| Crystal | Symmetry | Theory | Result | lab value |
|---|---|---|---|---|
| Na2MnGe2Se6 | I4/mcm | PBE0 | a-axis length 8.045 Å; cell length c 19.154 Å | a = 7.772, c = 19.077 Å (153 K, diffraction) |
| fcc Pb | - | r2SCAN+rVV10 | a-axis length 4.958 Å | a = 4.94 Å (fcc, 293 K) |